RPBE on rescaled PBEsol geometries run on Cu (No. 225), (110) surface, unreconstructed surface (remark: not checked against measurements) finished: workfunction = 4.19 eV [measured: work function 4.7 eV (fcc, (110) face)]
LDA on rescaled PBEsol geometries run on Ru (No. 194), (11-26) surface, miscut from (0001), without reconstruction (remark: not checked against measurements) finished: workfunction = 4.74 eV [measured: Ru (hcp, P63/mmc): work function 4.52 eV (photoelectric)]
r2SCAN+rVV10 run on Cu_ML/Rh(111) (pseudomorphic) (remark: the slab's magnetism may be an artefact; the added element's arrangement is assumed) finished: workfunction = 4.84 eV
rev-vdW-DF2 run on VAl3 (I4/mmm), (211) surface, outer planes as cut: Al/V/Al/Al at depths of 0.0/0.4/0.8/1.2 Å, axes: 3.8 × 3.8 × 8.3 Å (remark: not checked against measurements) finished: workfunction = 4.18 eV
RPBE//rev-vdW-DF2 run on TaSi2 (P6422), (10-10) surface, outer planes as cut: Si2/Ta/Si2/Si at depths of 0.0/0.7/1.3/2.0 Å (remark: not checked against measurements) finished: workfunction = 4.55 eV [measured: TaSi2 (P6222): work function 4.71 eV (298 K)]
rev-vdW-DF2 run on RhSi (Pnma), (201) surface, outer planes as cut: RhSi/Rh/Si/Si at depths of 0.0/0.3/0.6/1.0 Å, axes: 5.6 × 3.1 × 6.4 Å (remark: not checked against measurements) finished: workfunction = 4.79 eV
r2SCAN+rVV10 on rescaled PBEsol geometries run on Al1 Ni1 (No. 221), (430) surface, unreconstructed, vicinal to (110), second most stable step-edge termination (PBEsol, mid-range chemical potentials), lowest-coordinated atom 8-fold Ni, deficit of 0.5 Al atoms per period relative to bulk plus terraces (remark: not checked against measurements) finished: workfunction = 4.78 eV [measured: Al1 Ni1 (CsCl structure (B2), Pm-3m): work function 4.81 eV ((110) face, photoemission low-energy cutoff)]
r2SCAN run on Pt2 Si1 (No. 139), (100) surface, optimized 1×1 slab, 15.8 Å thick, cut between layers with spacing d = 1.97 Å, Pt + Si termination at both top and bottom finished: workfunction = 5.30 eV [measured: Pt2 Si1 (I4/mmm): work function 5.6 eV]